Calculated properties

[PET-OMAD-S (machine-learned potential)] RhGe2 (I4/mcm): formation energy = -0.39 eV/atom
[vdW-DF2] GeZr2S3Se3 (P3m1), +1.5% biaxial strain in the (10-10) plane: lowest optical phonon at the zone centre (negative if imaginary) = 15.26 cm⁻¹
[GGA-PBEsol] AlB2As3 (I-4m2), under an applied pressure of 2.5 GPa (remark: without LO-TO splitting): highest zone-center phonon frequency = 663 cm-1
[AK13] InKCl3 (R3), (0001) in-plane biaxial strain of -1%: mean electronic relative permittivity = 2.735, long-wavelength refractive index (mean over directions) = 1.654
[TM] TaPt2 (Immm), +1.2% shear strain between [100] and [010]: density of states within about 0.2 eV of the Fermi level = 0.512 states/eV per atom, mean Fermi velocity = 6.159 10⁵ m/s, energy relative to the unstrained cell = 1.186 meV/atom, shear stress = 2.033 GPa
[GGA-PBEsol] lithium hexafluorotantalate (LiTaF6) (Fm-3m): formation energy = -3.25 eV/atom
[HISS] CsK4CuO2Se (P4/mmm), +1.5% uniaxial strain along [001], other dimensions held: computed band gap = 3.06 eV
[TM] Pd2LaSi (R-3m), at the lattice parameters of LaPd2Ga: density of states within about 0.2 eV of the Fermi level = 0.626 states/eV per atom, mean Fermi velocity = 4.871 10⁵ m/s
[r2SCAN meta-GGA] PdPtNi2 (P4/mmm), on the lattice of FePtNi2: lowest optical phonon at the zone centre (negative if imaginary) = 129.0 cm⁻¹
[rVV10] LuY2F3Br6 (C2/m): shear modulus (Hill average) = 16.13 GPa, Young's modulus (Hill average) = 40.29 GPa, highest zone-centre vibration of the computed cell = 503.2 cm⁻¹, energy of mixing from YFBr2 and LuFBr2 in the Immm structure = 0.096 meV/atom, Poisson's ratio (Hill average) = 0.248
[DFT-LDA] PtNi3Sc2 (R-3m): density of states within about 0.2 eV of the Fermi level = 0.762 states/eV per atom
[r2SCAN+SOC] RbCO3 (R-3c) (remark: doubtful: the average over energy may be far from the value at the Fermi level itself, and can even change the other way): density of states within about 0.2 eV of the Fermi level = 1.104 states/eV per atom
[GGA-PBEsol] In2ZnNb (P4/mmm): elastic constant C13 = 102.1 GPa, elastic constant C33 = 142.0 GPa, elastic constant C44 = 62.52 GPa, Drude plasma energy (mean over directions) = 5.025 eV, Drude plasma energy (in the basal plane) = 5.004 eV, Drude plasma energy (along c) = 5.065 eV
[GGA-PBEsol] KLu2NbO6 (C2/m): bulk modulus = 119 GPa
[HSE06 hybrid DFT] SbTaO4 (Pnc2): volume = 13.5 Å³/atom; vs measured: SbTaO4 (Pnna): volume 13.37 Å³/atom (diffraction)
[r2SCAN meta-GGA] KCsClI (R3m): volume = 43.5 Å³/atom
[r2SCAN0] B20 RuGe, uniaxial [001] strain of -3% (remark: doubtful): computed smallest direct gap = 1.283 eV; vs measured: unstrained RuGe (B20 cubic, P213): band gap 0.15 eV (ceramic, electrical resistivity)
[Buckingham (force field)] anatase titanium dioxide, uniaxial [001] strain of +1.6%: volume = 11.4 Å³/atom; vs measured: unstrained TiO2 (I41/amd): volume 12.01 Å³/atom (diffraction)
[BEEF-vdW] Al2RhNi (P4/mmm): density of states within about 0.2 eV of the Fermi level = 0.561 states/eV per atom, mean Fermi velocity = 4.745 10⁵ m/s
[GGA-PBEsol] Zn2CdHgTe4 (P-4m2): elastic constant C13 = 38.20 GPa, elastic constant C33 = 60.79 GPa, elastic constant C44 = 24.76 GPa, Poisson's ratio (Hill average) = 0.325, longitudinal speed of sound in a polycrystal = 3.306 km/s, transverse speed of sound in a polycrystal = 1.684 km/s
[optPBE-vdW] dibarium nitride (Ba2N) (P4/nmm) (remark: without LO-TO splitting): highest zone-center phonon frequency = 473 cm-1
[HSE06+BSE] Al2SSe2 (Cc), at the lattice parameters of Ga2SSe2: refractive index at 589 nm with excitons = 2.547
[PBEsol+DMFT] AlB2-type vanadium diboride (P6/mmm): largest lasting moment of a d shell in the paramagnet = 0.128 μB, largest instantaneous moment of a d shell = 1.762 μB, mass enhancement of the quasiparticles = 1.184
[AK13] ZnBa2Te2F2 (P-4m2): hole mass (harmonic mean over directions) = 1.076 m_e